{"formula": "MnBa₂PoO₆", "sg": "Fm3̄m, cubic", "xc": "r²SCAN+U", "calculated minimum direct energy gap [eV]": 0.61}
{"formula": "YCo3OsB4", "sg": "Pc", "xc": "r²SCAN", "maximum magnetic moment on an individual atom [μ_B]": 0.87, "net magnetization [T]": 0.23, "spin polarization ratio at the Fermi energy (absolute value) [%]": 40, "E(lowest non-FM order) − E(FM) [meV per magnetic atom]": 8}
{"formula": "CuVO3", "sg": "I4/mmm", "xc": "r²SCAN+U", "crystal density [g/cm3]": 1.20}
{"formula": "TlAcSe2", "sg": "R-3m", "xc": "r²SCANh", "calculated minimum direct energy gap [eV]": 2.73, "crystal density [g/cm3]": 7.07}
{"formula": "BaCsCl₃", "sg": "Pnma, orthorhombic", "xc": "HSE06", "calculated VBM–CBM gap [eV]": 6.51}
{"formula": "RuNiLiF₆", "sg": "R3, rhombohedral", "xc": "HSE06", "calculated VBM–CBM gap [eV]": 2.81}
{"formula": "KB₂H₇", "sg": "P2₁2₁2₁, orthorhombic", "xc": "r²SCAN", "net magnetic moment μ [Bohr magnetons per atom]": 0.00}
{"formula": "Sr7V2H2O9", "sg": "Immm", "xc": "r²SCAN", "formation energy per atom [eV atom⁻¹]": -2.64}
{"formula": "WBaO₃Br₂", "sg": "Imm2, orthorhombic", "xc": "r²SCAN+rVV10", "formation energy per atom [eV atom⁻¹]": -2.24}
{"formula": "CdCr2TiO6", "sg": "R3", "xc": "r²SCAN+U", "atomic volume [A^3/atom]": 10.6}
{"formula": "LaBr₃", "sg": "P6₃/mmc, hexagonal", "xc": "r²SCAN+D4", "crystal density [g/cm3]": 3.80, "energy above the lowest-energy combination of other phases [meV/atom]": 154, "lab value": "LaBr3 (P63/m): density 5.07 g/cm³ (given as specific gravity)"}
{"formula": "SbTeCl", "sg": "P3m1, trigonal", "xc": "diffusion Monte Carlo on cohesion (with LDA's fixed nodes)", "cohesive energy E_coh from diffusion quantum Monte Carlo [eV atom⁻¹]": 2.57}
{"formula": "Pd₂Mg₃Sr", "sg": "P6/mmm, hexagonal", "xc": "r²SCAN", "net magnetic moment μ [Bohr magnetons per atom]": 0.00}
{"formula": "GaCuF₆", "sg": "R3̄, rhombohedral", "xc": "r²SCAN", "maximum magnetic moment on an individual atom [μ_B]": 1.24, "net magnetization [T]": 0.00, "E(lowest non-FM order) − E(FM) [meV per magnetic atom]": -2}
{"formula": "Ga₄Zr", "sg": "Cmmm, orthorhombic", "xc": "GGA-PBE", "atomic volume [A^3/atom]": 17.8}
{"formula": "AgIF₆", "sg": "Fm3̄m, cubic", "xc": "HSE06", "net magnetic moment μ [Bohr magnetons per atom]": 0.00}
{"formula": "PdLaSb", "sg": "P6₃mc, hexagonal", "xc": "r²SCAN", "formation energy per atom [eV atom⁻¹]": -1.27}
{"formula": "V₅F₁₂", "sg": "P1̄, triclinic", "xc": "r²SCAN+rVV10", "net magnetic moment μ [Bohr magnetons per atom]": 0.76}
{"formula": "BaCaC₂O₆", "sg": "P321, trigonal", "xc": "PBE0", "formation energy per atom [eV atom⁻¹]": -2.36}
{"formula": "CrLiO₂", "sg": "R3m, rhombohedral", "xc": "r²SCAN+U", "net magnetic moment μ [Bohr magnetons per atom]": 0.00}
{"formula": "CuGdLi₈", "sg": "P4mm, tetragonal", "xc": "r²SCAN", "net magnetic moment μ [Bohr magnetons per atom]": 0.03}
{"formula": "Cs4Fe4O9", "sg": "P-3", "xc": "r²SCAN+rVV10", "maximum magnetic moment on an individual atom [μ_B]": 3.44, "net magnetization [T]": 0.00, "E(lowest non-FM order) − E(FM) [meV per magnetic atom]": -411}
{"formula": "MnMgCl₄", "sg": "P2/c, monoclinic", "xc": "r²SCAN+U", "atomic volume [A^3/atom]": 23.8}
{"formula": "AlMoB₄", "sg": "Immm, orthorhombic", "xc": "r²SCAN", "formation energy per atom [eV atom⁻¹]": -0.21}
{"formula": "AlFeLiSi", "sg": "F4̄3m, cubic", "xc": "r²SCAN", "bulk modulus K [GPa]": 104}
{"formula": "HgTi₃N", "sg": "Pm3̄m, cubic", "xc": "r²SCAN", "maximum magnetic moment on an individual atom [μ_B]": 0.32, "net magnetization [T]": 0.23, "spin polarization ratio at the Fermi energy (absolute value) [%]": 17, "E(lowest non-FM order) − E(FM) [meV per magnetic atom]": 3}
{"formula": "CdCr8Ge3S16", "sg": "P-4m2", "xc": "r²SCAN", "net magnetic moment μ [Bohr magnetons per atom]": 0.86}
{"formula": "Tl₂LaBa", "sg": "Fm3̄m, cubic", "xc": "r²SCAN+rVV10", "energy above the lowest-energy combination of other phases [meV/atom]": 82}
{"formula": "LaKO₂", "sg": "P6₃/mmc, hexagonal", "xc": "GGA-PBE", "net magnetic moment μ [Bohr magnetons per atom]": 0.00}
{"formula": "Be₁₇Mn₂", "sg": "C2/m, monoclinic", "xc": "r²SCAN", "calculated VBM–CBM gap [eV]": 0.00}
{"formula": "Ga₃Ir₃Nb₃Li", "sg": "I4̄m2, tetragonal", "xc": "r²SCAN", "calculated VBM–CBM gap [eV]": 0.00}
{"formula": "tetragonal ZrOS", "sg": "P4/nmm, tetragonal", "xc": "r²SCAN+rVV10", "atomic volume [A^3/atom]": 13.7, "lab value": "ZrOS (P213): volume 15.40 Å³/atom (diffraction)"}